Simulation summary

[r²SCAN+D3(BJ)] CuZn2InS4 [I-42m, #121], lattice fixed to that of CuZn2GaS4: computed minimum direct energy gap = 1.551 eV
[r²SCAN+rVV10] BeCd3SeTe3 [P3m1, #156] (remark: doubtful: it includes the strain energy of another functional's geometry): formation energy = -0.48 eV per atom
[MS2] ZnSiN2 [R3m, #160], sheared by +4.5% between the [1-100] and [0001] axes: computed minimum direct energy gap = 0.849 eV
[r2SCAN] AuInPd [R-3m] (remark: doubtful: the cell is unstable against strain in DFT): c11 = 89.21 GPa, c12 = 156.7 GPa, c13 = 92.92 GPa, c33 = 142.9 GPa, c44 = -30.67 GPa
[r2SCAN] Al3Cu2Ni [Imma, #74]: polycrystalline longitudinal elastic wave velocity vl = 6.606 km/s, transverse elastic wave velocity in the polycrystal = 3.781 km/s, Debye temperature (elastic) = 513.4 K
[PBEsol] B20 CoSi [P213, #198], under uniaxial strain of +2.4% in the [110] direction (remark: without LO-TO splitting): top zone-centre optical mode = 438 1/cm [observed: unstrained CoSi (B20 cubic, P213): highest zone-centre phonon 423.4 cm⁻¹ (single crystal, 40 K, inelastic neutron scattering)]
[PBEsol] Ti3WAu2 [P4/mmm, #123]: Debye temperature (elastic) = 267.3 K
[r2SCAN] In4NP3 [Cm, #8]: formation energy = -0.21 eV per atom
[HSE06] Ca2VO3 [Immm]: unit-cell edge length a = 3.267 angstrom, lattice parameter b = 4.635 angstrom, c = 9.767 angstrom, D_calc = 4.021 g/cm^3, mean NN distance = 2.259 angstrom, minimum first-shell coordination distance d_min of O = 2.219 angstrom
[r²SCAN+D3(BJ)] PoTeSe4 [P2/m, #10] (remark: without LO-TO splitting): top zone-centre optical mode = 215 1/cm
[PBEsol+D3(BJ)] Mg2Zn2S3Te [Cmmm, #65]: average DOS within approximately ±0.2 eV of the Fermi level = 0.107 states/eV per atom
[r2SCAN] LaLuAg2Cu2Zn6 [Imm2]: longest Lu bond length in the first coordination shell = 2.997 angstrom
[LDA] Ni4Al3Ge [Im-3m]: average DOS within approximately ±0.4 eV of the Fermi level = 0.352 states/eV per atom, VRH shear modulus G = 70.03 GPa, Hill-averaged Young's modulus = 186.9 GPa, formation energy referenced to the Pm-3m phases of NiAl and NiGe = -21.87 meV per atom, Voigt-Reuss-Hill Poisson ratio ν_VRH = 0.335, polycrystalline longitudinal elastic wave velocity vl = 6.340 km/s
[PET-MAD-S 1.6 (machine-learned potential)] Hg2Zn3S3Te2 [R3m, #160]: c44 = 18.66 GPa, Voigt-Reuss-Hill Poisson ratio ν_VRH = 0.329, polycrystalline longitudinal elastic wave velocity vl = 3.627 km/s, transverse elastic wave velocity in the polycrystal = 1.833 km/s, Debye temperature (elastic) = 207.8 K
[CHGNet 0.3.0 (machine-learned potential)] TiFe5 [F-43m, #216], P = 5 GPa: mean atomic volume = 11.7 Å³ per atom
[LDA] Fe2CoSn [F-43m, #216]: net spin moment = 1.46 Bohr magnetons per atom